AlB2-type VB2 in P6/mmm; vdW-DF-cx+SOC; calculated bandgap energy: 0.00 eV; vs measured: band gap 0 eV (a metal, no gap)
Ta2PtAl3 in R-3m; PBEsol; calculated bandgap energy: 0.00 eV
HfV3O8 in C2/m; PBEsol; calculated bandgap energy: 0.00 eV
Li2AgAsI6 in R-3, at 2 GPa; HSE06; calculated bandgap energy: 2.51 eV